First-principles data

compound; space group; case; theory; remark; result; lab value
Cr₂F₁₁SrTl; I4/m; -; PBE+U; -; mean atomic volume 13.1 Å³ per atom; -
InSnTe₂; P4/mmm; (001) plane strained biaxially by +1%; r2SCAN; -; "unit-cell edge length a 4.510 Å; cell parameter along the c axis 6.261 Å; theoretical density 6.372 g/cm^3; mean nearest-neighbour distance 3.131 Å; minimum distance from Te to its nearest neighbors 3.131 Å; distance from Te to its farthest first-shell neighbor 3.189 Å"; -
Ru2PtAg; P3m1; -1.5% biaxial strain in the (0001) plane; PET-MAD-S 1.6 (machine-learned potential); -; mean atomic volume 14.5 Å³ per atom; -
PtPdSi; F-43m; -; LDA; -; calculated VBM–CBM gap 0.00 eV; -
MoNb; Cmmm; pressurized to 8 GPa; PBEsol; -; lowest zone-center optical phonon frequency (negative if imaginary) 201.2 cm-1; -
ordered RuCl₁.₅Br₁.₅; Pm; (001) plane strained biaxially by +1%; PBE+D3(BJ); -; mean atomic volume 24.8 Å³ per atom; -
wurtzite AlAs; P63mc; +1.5% uniaxial strain along [1-100]; PBE; -; lowest zone-center optical phonon frequency (negative if imaginary) 70.26 cm-1; -
ordered Ge₁.₅Si₁.₅N₄; P6̄; (0001) plane strained biaxially by -1.5%; PET-OMat-S+D3(BJ) (machine-learned potential); -; mean atomic volume 11.1 Å³ per atom; -
CuO₄Sn₃; P4mm; (001) plane strained biaxially by +0.8%; PBE+D3(BJ); -; "D(E) averaged from about 0.2 eV below to about 0.2 eV above EF 0.223 states/eV per atom; strain energy 1.167 meV atom⁻¹; average in-plane normal stress (+ tensile, − compressive) 1.502 GPa"; -
AuBr₂Na; R3̄m; pressurized to 2 GPa; HSE06@PBE; -; calculated VBM–CBM gap 1.94 eV; -
Bi₂MgZr; R3̄m; -; MACE-MPA-0 (machine-learned potential); without LO-TO splitting; highest-frequency Γ mode without LO–TO splitting 165 cm-1; -
matlockite-type BaFI; -; uniaxial strain ε = -0.75% along [110]; PBE; without LO-TO splitting; highest-frequency Γ mode without LO–TO splitting 241 cm-1; -
CdMnTe2; P3m1; -; PBE; not the ground state; calculated VBM–CBM gap 0.40 eV; CdMnTe2 (alloy, F-43m): band gap = 2.1 eV (293 K, optical absorption edge)
ordered SrZr₀.₅Ti₀.₅O₃; P4/mmm; -; HSE06; -; calculated VBM–CBM gap 3.26 eV; -
ZrHf2NbN4; Cmmm; -1.2% uniaxial strain along [010]; PBE; -; "D(E) averaged from about 0.2 eV below to about 0.2 eV above EF 0.362 states/eV per atom; strain energy 2.907 meV atom⁻¹; uniaxial normal stress (compression negative) -7.032 GPa"; -
CoPd3GeSi3; Pm; at 2 GPa; PBE; -; mean atomic volume 14.4 Å³ per atom; -
CrMoN₂; R3̄m; -; PBEsol; not the ground state; mean atomic volume 9.2 Å³ per atom; -
MoSSe; P6̄m2; [11̄00]–[0001] shear strain: +2.25%; HSE06; -; calculated direct gap Eg,dir 1.218 eV; -
CdGeI₄; -; 2D slab; PET-OMat-S (machine-learned potential); -; E_f -0.60 eV per atom; -
Bi₃SbTe₆; -; 2D slab, ε_biax = +3.2% in plane; HSE06@PBE; -; electron affinity χ 4.70 eV; -
MgMnO₁₀Zn₈; P3m1; -; r2SCAN; -; highest spin moment of any atom 4.450 μB; -
SrPd2As2; P4/nmm; -; PBEsol; -; "theoretical density 7.688 g/cm^3; mean nearest-neighbour distance 2.674 Å; unit-cell edge length a 4.389 Å; cell parameter along the c axis 10.10 Å; average first-shell bond length around the Pd site 2.536 Å"; -
HfMg₄N₄; P4̄3m; -; TPSS; -; orientationally averaged effective hole mass (harmonic average) 1.201 m_e; -
ordered Ge₀.₂₅Si₀.₇₅O₂; Immm; pressurized to 6 GPa; MACE-MPA-0 (machine-learned potential); without LO-TO splitting; highest-frequency Γ mode without LO–TO splitting 923 cm-1; -